Simulation summary

At the PBEsol level, CdZn4S4Se [R3m, #160] (-2.4% strain applied along the [11-20] axis) shows a volume of 20.7 Å3/atom. According to PET-OMat-S (machine-learned potential), VHI [P63/mmc, #194] (P = 2 GPa) has a volume of 22.3 Å3/atom. At the PBE level, Al2CS [R3m] (-1.2% biaxial strain in the (0001) plane) shows a volume of 15.4 Å3/atom. At the PBEsol level, Hf2WMoN4 [C2/m, #12] (+2.4% strain applied along the [010] axis) shows a volume of 10.8 Å3/atom. According to PBE, HfZr2TiSi4 [Pm, #6] (biaxial ε∥ = -3%, (001) plane) has a volume of 16.2 Å3/atom. According to PBE, Sc2GeSiO7 [Cm, #8] (P = 12 GPa) has a volume of 11.3 Å3/atom. According to PBEsol, In4PAsSb2 [P3m1, #156] has a volume of 30.6 Å3/atom. At the MACE-MPA-0 (machine-learned potential) level, RuCo2Si6 [P-3m1] (+3% uniaxial strain along [0001]) shows a volume of 13.8 Å3/atom. According to PET-OMat-S (machine-learned potential), FePb2TaO6 [Fm-3m, #225] (-2% strain applied along the [001] axis) (remark: not the ground state) has a volume of 12.6 Å3/atom. According to rev-vdW-DF2, GeBi3SbS7 [P3m1] has a volume of 24.7 Å3/atom. According to MACE-MPA-0 (machine-learned potential), MnFe2Co [R-3m, #166] (-2% strain applied along the [11-20] axis) has a volume of 11.1 Å3/atom. According to PBEsol, Sr2TiSnO6 [Pmm2] has a volume of 12.6 Å3/atom. According to optB86b-vdW, CaF2-type NiSi2 has a volume of 13.3 Å3/atom. Experimentally, it has a volume of 13.17 Å³/atom (diffraction). At the LAK level, Pd (biaxial ε∥ = -3%, (001) plane) shows a volume of 16.2 Å3/atom. In the lab, unstrained Pd (Fm-3m) shows a volume of 14.71 Å³/atom (diffraction). At the MACE-MPA-0 (machine-learned potential) level, SnSiC2 [P-4m2] shows a volume of 13.3 Å3/atom. At the RPBE+D3 level, 4H-SiC (+2% strain applied along the [11-20] axis) shows a volume of 10.6 Å3/atom. When unstrained SiC (R3m) is measured, the volume is 10.36 Å³/atom (diffraction). At the PBE level, chalcopyrite CuGaSe2 [I-42d, #122] shows a volume of 22.7 Å3/atom. When CuGaSe2 (I-42d) is measured, the volume is 21.76 Å³/atom (293 K, diffraction). According to PBEsol, ZrTiO4 [C2/m] has a volume of 13.3 Å3/atom. According to PET-OMat-S (machine-learned potential), Zn5HgSTe5 [Cm, #8] has a volume of 29.0 Å3/atom. According to Tersoff (force field), hexagonal-diamond Ge [P63/mmc] (started as lonsdaleite) has a volume of 22.6 Å3/atom. Measurements on Ge (Fd-3m) find a volume of 22.64 Å³/atom (298 K, diffraction). At the GFN1-xTB (tight binding) level, TiO2 [Pnma, #62] (remark: doubtful: it relaxed to a cell whose proportions differ from the given one's by over 8%) shows a volume of 14.8 Å3/atom. When TiO2 (P42/mnm) is measured, the volume is 10.38 Å³/atom (diffraction). According to PBEsol, C15 LuFe2 [Fd-3m] (no spin) has a volume of 13.9 Å3/atom. At the LDA level, CdZnS2 [Cm, #8] (+1% strain applied along the [001] axis) shows a volume of 21.4 Å3/atom. According to SevenNet-0 (machine-learned potential), GaAlP2 [Cm, #8] has a volume of 20.9 Å3/atom. According to rev-vdW-DF2, AlB3N4 [C2/m, #12] has a volume of 10.0 Å3/atom. According to PBE+D3, Sn2CSi5 [Cmm2, #35] (P = 1 GPa) has a volume of 20.5 Å3/atom. At the PBE level, NaRb3H4 [Pmmm, #47] (+0.5% strain applied along the [010] axis) shows a volume of 24.2 Å3/atom. At the RPBE level, rock-salt ZrN [Fm-3m] shows a volume of 12.3 Å3/atom. As measured, ZrN (Fm-3m) has a volume of 11.99 Å³/atom (diffraction). According to PET-OMat-S (machine-learned potential), Ta4Co7Ni [C2/m, #12] has a volume of 12.7 Å3/atom. According to r²SCAN+D3(BJ), 2H-SnS2 has a volume of 22.9 Å3/atom. At the PET-OMAD-S (machine-learned potential) level, NiAl7 [I4/mmm, #139] shows a volume of 14.9 Å3/atom. At the rev-vdW-DF2 level, AlB5N4P2 [P3m1, #156] (P = 1.5 GPa) shows a volume of 10.6 Å3/atom.